Calculations on Cs2PbMnBr6 [P-3m1] with r2SCAN yield a largest spin moment on one atom of 4.622 μB.

Calculations on KCoO2 [P4/nmm] ((001)-plane biaxial strain: -1%) with AK13 (remark: not the ground state) yield a largest spin moment on one atom of 2.929 μB.

In experiments on MnSb2O6 (P321), the ordered moment is 4.12 μB (for Mn, 6 K, neutron powder diffraction). Calculations on rosiaite-type MnSb2O6 with PBEsol yield a largest spin moment on one atom of 4.355 μB.

Calculations on Ca5VO6 [C2/m] (+1% uniaxial strain along [010]) with MVS (remark: not the ground state) yield a largest spin moment on one atom of 2.598 μB.

Calculations on Al3VO4Cl4 [Fmm2] (cell parameters taken from Sc3VO4Cl4) with r2SCAN0 yield a largest spin moment on one atom of 1.711 μB.

With BEEF-vdW, we obtain for Cu2FeCl4 [I-42m] a largest spin moment on one atom of 3.377 μB.

With BLYP+U, we obtain for CaFeOTe [P21/m] a largest spin moment on one atom of 3.633 μB.

Calculations on NaMoGa2F6 [Fm-3m] with optB86b-vdW yield a largest spin moment on one atom of 2.562 μB.

With PBEsol, we obtain for CaV2O5 [Pmmn] a largest spin moment on one atom of 0.691 μB.

Calculations on CdMnTe2 [Pmm2] with PBEsol (remark: not the ground state) yield a largest spin moment on one atom of 4.418 μB.

Calculations on BaSrLaRuO6 [R3] (uniaxial [11-20] strain of +3%) with r2SCAN+rVV10 (remark: not the ground state) yield a largest spin moment on one atom of 1.804 μB.

With PBEsol, we obtain for GdCuOSe [P4/nmm] (+1.5% uniaxial strain along [100]) a largest spin moment on one atom of 6.830 μB, an energy relative to the unstrained cell of 1.647 meV/atom and a uniaxial stress, positive in tension of 2.186 GPa.